Computed values

Mg2Ni3W (#123) / PBEsol+DMFT / max. long-lived d moment (PM state): 0.066 Bohr magnetons / largest unscreened (instantaneous) d-shell local moment: 0.993 Bohr magnetons / quasiparticle mass enhancement factor m*/m_b: 1.202
CdZnSrBa3 (#38) / DFT-PBEsol / speed of sound (longitudinal, polycrystalline): 2.623 km/s / transverse acoustic velocity v_T in polycrystalline form: 1.564 km/s / θ_D from the mean sound velocity: 149.9 K
MgHg2Zn2S5 (Imm2) / DFT-r2SCAN / theoretical band gap: 1.10 eV
Zr2BTe (#194) / PET-MAD-S 1.6 (machine-learned potential) / arithmetic mean of the Voigt and Reuss shear moduli: 84.76 GPa / aggregate Young's modulus Y (VRH): 203.7 GPa / c11: 206.0 GPa / c12: 50.87 GPa / c13: 71.78 GPa / c33: 228.7 GPa
Nb3V2Zn (Cmmm) / PET-OMAD-S (machine-learned potential) / transverse acoustic velocity v_T in polycrystalline form: 2.150 km/s / θ_D from the mean sound velocity: 290.7 K
GaLiS2 (#122) / DFT-HSE06 / softest optical mode frequency at q = 0 (negative if unstable): 123.6 cm-1
MgS (F-43m) / DFT-PBEsol / atomic volume: 22.5 Å^3/atom [experimental value: MgS (Fm-3m): volume = 17.61 Å³/atom (diffraction)]
AgCNTe (#8) / DFT-r2SCAN / theoretical band gap: 2.01 eV
body-centered cubic W, +2.25% [110] uniaxial strain / DFT-r2SCAN / crystal density: 19.02 g cm⁻³ / mean nearest-neighbour distance: 2.726 angstrom / shortest W–X distance (X in the first shell): 2.726 angstrom / maximum first-shell W–neighbour separation r_max: 2.780 angstrom / average transverse strain: -0.649 % [experimental value: unstrained W (Im-3m): density = 19.3 g/cm³ (bulk)]
HgLiKF6 (#149) / DFT-r2SCAN / softest optical mode frequency at q = 0 (negative if unstable): -151.3 cm-1
EuMnSbF (Pmmn) / DFT-PBEsol / a-axis length: 4.114 angstrom / lattice constant b: 4.154 angstrom / c: 9.134 angstrom / crystal density: 7.397 g cm⁻³ / mean nearest-neighbour distance: 2.558 angstrom / shortest F–X distance (X in the first shell): 2.479 angstrom
Zn2Ag4Y (#139) / GAM / mean density of states in a window of roughly ±0.4 eV centred on E_F: 0.474 states/eV per atom